DFT results

MnCrP2O8 in P1
functional: r2SCAN+U
calculated least direct gap: 1.19 eV

Mg2KRbP2 in P4mm
functional: HSE
calculated least direct gap: 2.50 eV
calculated band gap with spin-orbit coupling: 2.41 eV

C12H18N4O2 in C2/c
functional: HSE
calculated least direct gap: 4.53 eV
calculated band gap with spin-orbit coupling: 4.53 eV

VCaSrF6 in P-31c
functional: HSE
calculated least direct gap: 3.41 eV

RhFe2Ba3O9 in P-3m1
functional: HSE
calculated least direct gap: 1.17 eV

N8H20P4O12 in P-1
functional: HSE
calculated least direct gap: 6.99 eV
calculated band gap with spin-orbit coupling: 6.94 eV

Li6Ti2O7 in P-1
functional: HSE
calculated least direct gap: 5.06 eV
calculated band gap with spin-orbit coupling: 4.89 eV

In2Zn2HgCl6 in P-1
functional: r2SCAN+rVV10
calculated least direct gap: 2.36 eV
calculated band gap with spin-orbit coupling: 1.92 eV

Na3Pu2VSe6 in C2/m
functional: HSE
calculated least direct gap: 0.88 eV

LiAg2GaF6 in P21/c
functional: HSE
calculated least direct gap: 4.18 eV
calculated band gap with spin-orbit coupling: 4.02 eV
calculated least direct gap with spin-orbit coupling: 4.02 eV

BeZnTe2 in Pna2_1
functional: HSE
calculated least direct gap: 2.76 eV
calculated band gap with spin-orbit coupling: 2.44 eV
calculated least direct gap with spin-orbit coupling: 2.44 eV

CsTlRuCl6 in P312
functional: HSE
calculated least direct gap: 1.45 eV
calculated band gap with spin-orbit coupling: 1.23 eV
calculated least direct gap with spin-orbit coupling: 1.32 eV

Cu3K2FrP2 in R-3m
functional: r2SCAN+rVV10
calculated least direct gap: 1.29 eV
calculated band gap with spin-orbit coupling: 1.26 eV
calculated least direct gap with spin-orbit coupling: 1.26 eV

Pu2YLi3Te6 in C2/m
functional: HSE
calculated least direct gap: 1.59 eV

Tl2ScF5 in C2/c
functional: HSE
calculated least direct gap: 5.18 eV
calculated band gap with spin-orbit coupling: 4.86 eV
calculated least direct gap with spin-orbit coupling: 5.02 eV

NpAuBaTe3 in Cmcm
functional: HSE
calculated least direct gap: 1.19 eV

LaSbO4 in I4_1/a
functional: HSE
calculated least direct gap: 4.59 eV
calculated band gap with spin-orbit coupling: 4.58 eV
calculated least direct gap with spin-orbit coupling: 4.58 eV

C11H21AuCl4N2 in Cmc2_1
functional: HSE
calculated least direct gap: 2.41 eV
calculated band gap with spin-orbit coupling: 2.47 eV
calculated least direct gap with spin-orbit coupling: 2.47 eV

M-fergusonite NbPrO4
functional: HSE
remark: 4f levels left out
calculated least direct gap: 5.38 eV

CuTlK2F6 in Fm-3m
functional: HSE
calculated least direct gap: 0.99 eV

V2UNa2O6 in C2/m
functional: HSE
calculated least direct gap: 1.03 eV

IrRhSrP2 in P3_221
functional: HSE
calculated least direct gap: 0.62 eV
calculated band gap with spin-orbit coupling: 0.55 eV
calculated least direct gap with spin-orbit coupling: 0.56 eV

KH2PO4 in P21
functional: HSE
calculated least direct gap: 7.28 eV
calculated band gap with spin-orbit coupling: 7.28 eV
lab value: KH2PO4 (I-42d): band gap = 7.0 eV (298 K); KH2PO4 (tetragonal paraelectric, I-42d): band gap = 7.6 eV

MgYbRb2As2 in P-4m2
functional: r2SCAN+rVV10
calculated least direct gap: 0.24 eV
calculated band gap with spin-orbit coupling: 0.07 eV

ZnCr2O6 in C2/m
functional: HSE
calculated least direct gap: 2.86 eV

K2LiGeBr5 in Cmc21
functional: HSE
calculated least direct gap: 3.44 eV
calculated band gap with spin-orbit coupling: 3.18 eV

Na2LiHgF6 in P1
functional: r²SCAN
calculated least direct gap: 0.55 eV
calculated band gap with spin-orbit coupling: 0.46 eV

Sr3Ag2Sc2O5S2 in I4/mmm
functional: HSE
calculated least direct gap: 2.52 eV
calculated band gap with spin-orbit coupling: 2.51 eV

AuCs4I2Br in P2/m
functional: r2SCAN+rVV10
calculated least direct gap: 3.71 eV
calculated band gap with spin-orbit coupling: 3.58 eV

CsKSiTe2Se in C2/m
functional: r2SCAN+rVV10
calculated least direct gap: 1.37 eV
calculated band gap with spin-orbit coupling: 1.16 eV

TiCuAgS3 in P2_1/m
functional: HSE
calculated least direct gap: 0.99 eV
calculated band gap with spin-orbit coupling: 0.99 eV

MnRbP2S7 in C2
functional: HSE
calculated least direct gap: 0.89 eV